Computed values

Calculations on Pb3CuGe5O14 (space group C2/c) with r²SCAN yield a D_calc of 6.67 g/cm³, an energy above the convex hull of competing phases of 4 meV atom⁻¹ and a cohesive energy of 4.72 eV/atom. Calculations on monoclinic AuF₈O₄₀Ti₈Tl₇W₈ (space group No. 8) (no spin) with r2SCANh yield a ΔE_f of -2.52 eV/atom. Calculations on LiMg6ScO8 (space group P4/mmm) with r²SCAN yield a G-modulus of 129 GPa and an elastic modulus of 306 GPa. With r2SCAN+U, we obtain for cubic Fe₃Nd₃O₁₂Sc₂(100) (space group No. 230) (remark: may be polar) an E_surf of 1.77 J/m^2. Calculations on PbSb2O6-type SrSb2O6 (space group P-31m) with HSE yield a magnetic moment per atom of 0.00 μ_B/atom. With HSE, we obtain for orthorhombic AlGaO₄Zn (space group No. 74) a magnetic moment per atom of 0.00 μ_B/atom. Calculations on orthorhombic monostrontium ruthenate(121) with r²SCAN yield a vacuum work function of 4.39 eV. Experiment gives SrRuO3 (perovskite, Pnma) a work function of 5.2 eV. With r2SCAN+rVV10, we obtain for CsCuHfSe3 (space group Cmcm) a cell volume per atom of 26.0 Å^3/atom. Calculations on rhombohedral B₂Cs₂O₆Zr (space group No. 166) with r2SCAN, at 0 K, by one route yield a P_sp of 0 μC cm⁻². Calculations on trigonal OSc₆ (space group No. 162) with r²SCAN yield a cell volume per atom of 20.9 Å^3/atom. With HSE, we obtain for orthorhombic AlGa₂N₃ (space group No. 44) a B (HSE06) of 203 GPa, a modulus of rigidity from HSE06 of 119 GPa and a HSE06 Young's modulus of 299 GPa. Calculations on wurtz-stannite copper cadmium tin selenide with r²SCAN yield a cell volume per atom of 24.6 Å^3/atom. In experiments on Cu2CdSnSe4 (I-42m), the volume is 24.26 Å³/atom (diffraction). With r²SCAN, we obtain for V2OsC (space group P63/mmc) a G-modulus of 144 GPa and an elastic modulus of 373 GPa. Calculations on rhombohedral HfS₃₂Sn₁₅ (space group No. 166) with r2SCANh yield a theoretical fundamental gap including spin–orbit effects of 1.99 eV, a D_calc of 4.39 g/cm³ and an energy above the convex hull of competing phases of 15 meV atom⁻¹. With r2SCAN+rVV10, we obtain for orthorhombic Al₂B₂Sc₃ (space group No. 65) (remark: the magnetic order is undecided) a magnetic moment per atom of 0.00 μ_B/atom. Calculations on orthorhombic strontium hafnium oxide (space group No. 62) with HSE yield a magnetic moment per atom of 0.00 μ_B/atom. Calculations on hexagonal Sc₅Te₃ (space group No. 193) with r2SCAN+rVV10 yield a largest site-resolved magnetic moment of 0.20 μ_B, a magnetic polarization J of 0.00 T, an absolute spin polarisation at the Fermi level of 0.00 % and an energy of the lowest non-ferromagnetic order relative to the ferromagnetic state of -6 meV per magnetic atom. With r²SCAN, we obtain for a neutral selenium-site vacancy in rhombohedral ordered ZnSe₀.₇₅S₀.₂₅ (space group No. 160) a net moment change per monovacancy (ΔM_vac) of 0.00 μ_B. With r²SCAN, we obtain for FeBe8Si7As12P4 (space group P1) a ΔE_f of -0.28 eV/atom. Calculations on tetragonal ordered Ga₀.₂₅Al₀.₇₅Sb (space group No. 121) with r2SCAN+rVV10 yield a cell volume per atom of 29.0 Å^3/atom. With a learned potential, at 300 K with vibrations, on a structure that the potential relaxed and DFT didn't, we obtain for orthorhombic strontium yttrate (space group No. 62) a vibrationally corrected equilibrium volume at room temperature (machine learning interatomic potential) of 14.62 Å^3/atom. When it is measured, the volume is 14.58 Å³/atom (diffraction). With HSE, we obtain for monoclinic AgHgS (space group No. 12) a theoretical VBM–CBM gap of 1.94 eV. Calculations on the (010) surface of BaSrAuSi3 (space group Fmmm) with r²SCAN yield an E_surf of 1.01 J/m^2. With derived from HSE06, and from the study of a defect (r2SCAN, against HSE06's band edges, with one trapped carrier's self-interaction removed), we obtain for Li on Mg's site in rock-salt MgSe (space group Fm-3m) a distance from the dopant's acceptor transition level to the nearer of the VBM and CBM of 0.22 eV.